Calculated properties

With TASK, we obtain for CO2 (space group Pbcn) (-2.25% biaxial strain in the (100) plane) a computed smallest direct gap of 9.603 eV.
Calculations on Ag4HgGe2O7 (space group Cc) with DFT (PBEsol) (remark: doubtful: the gap is so narrow that the bands may be crossed or inverted) yield a computed smallest direct gap of 0.393 eV.
Calculations on orthorhombic MgIn2O4 (space group No. 64) with hybrid DFT (HSE06) yield a computed smallest direct gap of 2.264 eV.
Calculations on monoclinic ordered Cu2ZnSi0.5Ge0.5S4 (space group No. 5) with DFT (r2SCAN) yield a computed smallest direct gap of 1.264 eV.
With rev-vdW-DF2, we obtain for rhombohedral Ge4Sb2S7 (space group No. 166) (-3% [1-100] uniaxial strain, lateral dimensions fixed) a computed smallest direct gap of 0.250 eV.
With HLE17, we obtain for triclinic C4H5BrClN3 (space group No. 2) a computed smallest direct gap of 2.714 eV.
Calculations on Ga5PSb4 (space group I-4) (at 3 GPa) with CAM-B3LYP yield a computed smallest direct gap of 3.607 eV.
With SCAN+rVV10, we obtain for monoclinic PtTeSe4 (space group No. 12) a computed smallest direct gap of 0.494 eV.
With SCAN0, we obtain for monoclinic C8H4N2 (space group No. 14) (at 1.5 GPa) a computed smallest direct gap of 4.918 eV.
Calculations on tetragonal Na2UF8 (space group No. 139) with HSEsol yield a computed smallest direct gap of 4.853 eV.
With hybrid DFT (HSE06), we obtain for Ga6NP5 (space group P3m1) (+1% biaxial strain in the (0001) plane, other dimensions held) a computed smallest direct gap of 0.416 eV.
With hybrid DFT (HSE06), we obtain for tetragonal ordered Mg1.5Cd0.5SnO3 (space group No. 99) a computed smallest direct gap of 2.151 eV.
With HSE06+D3(BJ), we obtain for CI3F (space group Pnma) a computed smallest direct gap of 2.848 eV.
Calculations on trigonal Ge6SSe3Te2 (space group No. 156) (biaxially strained by +1% in the (0001) plane) with DFT (r2SCAN) yield a computed smallest direct gap of 0.755 eV.
With hybrid DFT (HSE06), we obtain for TlAgCdS2 (space group P2/c) a computed smallest direct gap of 2.832 eV.
With DFT (r2SCAN), we obtain for Pb4CdS5 (space group Immm) a computed smallest direct gap of 1.079 eV.
With M06-SX, we obtain for rhombohedral ScInS2 (space group No. 160) (at 3 GPa) a computed smallest direct gap of 2.250 eV.
With r²SCAN+rVV10, we obtain for monoclinic Mo3S4Se2 (space group No. 8) (biaxially strained by +3% in the (001) plane) a computed smallest direct gap of 1.424 eV.
With hybrid DFT (HSE06), we obtain for half-Heusler TiPdGe a computed smallest direct gap of 2.011 eV.
Calculations on rhombohedral SbN9 (space group No. 148) (at 2 GPa) with HSE06+D3 yield a computed smallest direct gap of 3.603 eV and a median energy of the optical transitions of 7.049 eV.
Calculations on cubic Ba2UPbO6 (space group No. 225) with DSH yield a computed smallest direct gap of 3.274 eV.
Calculations on As4Te3S3 (space group Cm) with DFT (LDA) yield a computed smallest direct gap of 0.709 eV.
With hybrid DFT (HSE06), we obtain for monoclinic Pb5Se2I6 (space group No. 12) (with the lattice vectors of Pb5S2I6) a computed smallest direct gap of 2.198 eV.
Calculations on monoclinic ordered SnSe0.5Te0.5 (space group No. 8) (uniaxially strained by -1% along [100]) with r²SCAN+rVV10 yield a computed smallest direct gap of 0.910 eV.
Calculations on tetragonal In2B3N5 (space group No. 119) (at 4 GPa) with hybrid DFT (HSE06) yield a computed smallest direct gap of 1.744 eV.
Calculations on rhombohedral Sn2BiNbO6 (space group No. 146) (+4.5% [11-20] uniaxial strain, lateral dimensions fixed) with LC-ωPBE yield a computed smallest direct gap of 8.031 eV.
In experiments on unstrained SnS (orthorhombic, Pnma), the smallest direct gap is 1.3 eV (approximate). With DFT (r2SCAN), we obtain for beta-SnS (space group Cmcm) (+2% biaxial strain in the (010) plane, other dimensions held) a computed smallest direct gap of 1.105 eV.
With r²SCAN0, we obtain for Zr2TiS3Se3 (space group R3) a computed smallest direct gap of 2.411 eV.
Calculations on tetragonal BaLa2MnS5 (space group No. 140) (AFM, alternating (101) planes) with DFT (r2SCAN) yield a computed smallest direct gap of 1.865 eV.
When unstrained CdSiP2 (I-42d) is measured, the smallest direct gap is 2.71 eV (300 K, reflectance spectra). Calculations on tetragonal CdSiP2 (space group No. 122) (+1.5% biaxial (001) strain at constant perpendicular cell length) with RS-DDH yield a computed smallest direct gap of 1.924 eV.
Experimentally, unstrained SiC (cubic, F-43m) has a smallest direct gap of 6.0 eV (300 K). Calculations on trigonal SiC (space group No. 156) (uniaxially strained by +2% along [1-100]) with B1WC yield a computed smallest direct gap of 3.821 eV and a median energy of the optical transitions of 8.548 eV.
Experimentally, BaSi2 (Pnma) has a smallest direct gap of 1.39 eV (film, 500 nm, 295 K, direct absorption edge from photocurrent spectrum). Calculations on BaSi2 (space group P4332) with GW (G0W0@r²SCAN) (remark: doubtful) yield a computed smallest direct gap of 0.355 eV.